compound, symmetry, system, method, remark, result, experiment
WSiC₂, P3m1, -, r2SCAN, -, E_f 0.2 eV/atom, -
Li₂PdO₂, Immm, -, LAK, -, electron band mass 0.97 mₑ, -
B3 zinc monoxide, -, "(001)-plane biaxial strain: +2%, cell clamped out of plane", PBEsol, -, hole effective mass (harmonic mean over directions) 0.305 mₑ; energy relative to the unstrained structure 6.895 meV per atom; ⟨σ_∥⟩ (tension positive) 5.682 GPa, "unstrained ZnO (wurtzite, P63mc): hole mass 0.59 m_e (single value)"
ScAuGe, P6₃mc, -, PBEsol, doubtful, density of states within about 0.2 eV of the Fermi energy 0.188 states/eV per atom, -
HfZrC₂, P4/nmm, -, MACE-MPA-0 (machine-learned potential), -, cell volume per atom 13 Å3/atom, -
AgIr₃, Pm-3m, -, TPSS, -, density of states within about 0.4 eV of the Fermi energy 1.428 states/eV per atom; mixing energy relative to Ir and Ag in the Fm-3m structure 462.8 meV per atom, -
TlYTe₂, R-3m, at the lattice parameters of KYTe₂, PBEsol, -, hole effective mass (harmonic mean over directions) 0.194 mₑ, -
Y₂InCu₃O₆, C2/m, -, PBEsol, -, mean Y–neighbor distance (6 nearest neighbors) 2.267 Å; mean In–neighbor distance (6 nearest neighbors) 2.200 Å, -
RuRhAgCu, F-43m, -, PBEsol, doubtful: the cell is unstable against strain in DFT, elastic stiffness coefficient c11 184.8 GPa; elastic stiffness coefficient c12 208.0 GPa; elastic stiffness coefficient c44 110.4 GPa, -
wurtzite BeO, P63mc, -0.5% biaxial strain in the (0001) plane, PBE, -, cell volume per atom 7 Å3/atom, unstrained BeO (P63mc): volume 6.90 Å³/atom (diffraction)
TiN (titanium(III) nitride), -, uniaxial [111] strain of +2.4%, optB88-vdW, -, cell volume per atom 10 Å3/atom, unstrained TiN (Fm-3m): volume 9.51 Å³/atom (diffraction)
B2 cobalt monoaluminide, Pm-3m, +1.6% (001) biaxial strain, PBE, -, "density of states within about 0.2 eV of the Fermi energy 0.484 states/eV per atom; average v_F 2.974 10⁵ m/s; orientationally averaged unscreened plasma frequency 3.917 eV; ħω_p,ab 3.975 eV; Drude plasma frequency for light polarized along c 3.796 eV; (ρλ)_avg over directions 16.88 10⁻¹⁶ Ω m²", -
Ni₂C, I4/mcm, at the lattice parameters of Ni₂B, PBE, -, density of states within about 0.2 eV of the Fermi energy 0.557 states/eV per atom, -
TiNbC, P3m1, -, PET-OMAD-S (machine-learned potential), -, E_f -0.6 eV/atom, -
beta-brass (CuZn), Pm-3m, +2% biaxial strain in the (111) plane, PBEsol, -, resistivity–mean free path product in the basal plane 7.146 10⁻¹⁶ Ω m²; ρλ along the c-axis 7.044 10⁻¹⁶ Ω m²; energy relative to the unstrained structure 7.856 meV per atom; ⟨σ_∥⟩ (tension positive) 5.302 GPa, -
Al₂AsSb, P-4m2, uniaxial [001] strain of +1.2%, PBEsol, without LO-TO splitting, highest optical phonon frequency at Γ 356 cm-1, -
Al3NP2, P3m1, -, SevenNet-0 (machine-learned potential), -, bulk modulus B_0 105 GPa, -
rock-salt CaSe, Fm-3m, -1% biaxial strain in the (001) plane, r²SCAN+rVV10, -, cell volume per atom 25 Å3/atom, -
L12 MgAg₃, Pm-3m, -, r2SCAN, -, density of states within about 0.2 eV of the Fermi energy 0.269 states/eV per atom; average v_F 13.47 10⁵ m/s; orientationally averaged unscreened plasma frequency 8.958 eV; (ρλ)_avg over directions 8.522 10⁻¹⁶ Ω m², -
C54 titanium disilicide, -, -, PBEsol, -, room-temperature resistivity 11 uOhm cm, "resistivity 15 μΩ cm (C54, approximate)"
Cu3Au-type PtCu₃, -, +1.5% (111) biaxial strain, r2SCAN, -, "density of states within about 0.2 eV of the Fermi energy 0.406 states/eV per atom; average v_F 5.884 10⁵ m/s; orientationally averaged unscreened plasma frequency 6.801 eV; ħω_p,ab 6.591 eV; Drude plasma frequency for light polarized along c 7.201 eV; (ρλ)_avg over directions 9.026 10⁻¹⁶ Ω m²", -
rock-salt SrS, Fm-3m, -, HSE06@PBE, -, calculated minimum direct energy gap 3.994 eV, "smallest direct gap 4.83 eV (NaCl structure, 2 K, at X)"
TiTaW₂, P4/mmm, -, PBEsol, -, a 4.498 Å; c lattice constant 3.175 Å; density 15.42 g cm⁻³; nearest-neighbor distance averaged over all atoms 2.753 Å, -
WTaN2, P3m1, -, r2SCAN, -, cell volume per atom 12 Å3/atom, -